First-principles data

formula; symmetry; case; theory; remark; result; expt.
trigonal CoGa2VTe6; P-3m1, no. 164; -; r2SCAN+rVV10; -; formation energy -0.3 eV atom⁻¹; -
monoclinic Y2VMnC3; C2/m, no. 12; double counting: fixed, bands: r2scan, kelvin: 600; r2SCAN+DMFT at 600 K with a fixed double counting, paramagnetic; -; "DMFT bandgap E_g in the PM phase 0.0 eV; largest PM-state long-lived site magnetic moment along one axis calculated with DMFT 0.69 Bohr magnetons; largest DMFT instantaneous local moment m_inst along the spin quantisation axis 2.06 Bohr magnetons"; -
monoclinic S; C2, no. 5; -; QSGW with the vertex; -; "quasiparticle band gap from QSGW including vertex corrections 4.20 eV; minimum direct band gap from QSGW with vertex corrections 4.24 eV"; S (native sulfur, Fddd): band gap = 2.6 eV (approximate)
triclinic Zr3Cu5; P1, no. 1; -; r2SCAN meta-GGA; -; "mass density 7.77 g/cm3; energy relative to the most stable decomposition products 50 meV/atom; cohesive energy per atom 4.70 eV atom⁻¹; DOS(E_F) 0.68 per eV per atom"; -
rhombohedral LiSr3RuO6; R-3c, no. 167; -; HSE06 hybrid DFT; -; calculated energy band gap 2.9 eV; -
triclinic CdPbAs8; P-1, no. 2; -; r2SCAN+rVV10; -; "mass density 5.86 g/cm3; energy relative to the most stable decomposition products 45 meV/atom; cohesive energy per atom 2.90 eV atom⁻¹; DOS(E_F) 0.05 per eV per atom"; -
tetragonal CeFeInCl6; P42nm, no. 102; -; r2SCAN+U; -; volume per atom 30 A^3/atom; -
rhombohedral Ni3Se2; -; -; r2SCAN meta-GGA; -; B_0 117 GPa; -
triclinic Ba7ScHf6O20(OH); P1, no. 1; -; r2SCAN meta-GGA; -; "mass density 7.81 g/cm3; energy relative to the most stable decomposition products 12 meV/atom; cohesive energy per atom 6.81 eV atom⁻¹"; -
trigonal Cr2Te3(0001) slab; P-31c, no. 163; -; r2SCAN meta-GGA; -; surface formation energy 0.4 J/m²; -
RbFeO2; Pna21; -; r2SCAN meta-GGA; -; net spin moment 0.0 Bohr magnetons per atom; -
La2PtO5; C2/m; -; r2SCAN meta-GGA; -; net spin moment 0.0 Bohr magnetons per atom; -
monoclinic As2O3; P21, no. 4; -; HSE06+D3; -; volume per atom 16 A^3/atom; As2O3 (P21/c): volume = 15.30 Å³/atom (diffraction)
tetragonal ZnCoSe2(101) slab; P-4m2, no. 115; -; r2SCAN+rVV10; may be polar; surface formation energy 0.8 J/m²; -
cubic CaCu3Re4O12; Im-3, no. 204; -; r2SCAN+U; without spin-orbit coupling; calculated energy band gap 0.1 eV; -
rhombohedral Hf2Ti5; R-3m, no. 166; -; DFT (PBEsol); -; calculated energy band gap 0.0 eV; -